Computed values

- Y3RhAlIn2Ge2 (Ama2): r²SCAN+rVV10 cell volume per atom 20.9 Å3/atom
- Ac4O4BrCl3 (I4mm): MACE-MPA-0 (machine-learned potential) cell volume per atom 22.3 Å3/atom
- CaZrP (P4/nmm): DFT (PBEsol) cell volume per atom 21.4 Å3/atom
- α-quartz SiO2: rigid-ion Morse (force field) cell volume per atom 12.7 Å3/atom [experiment: volume = 13.03 Å³/atom (diffraction)]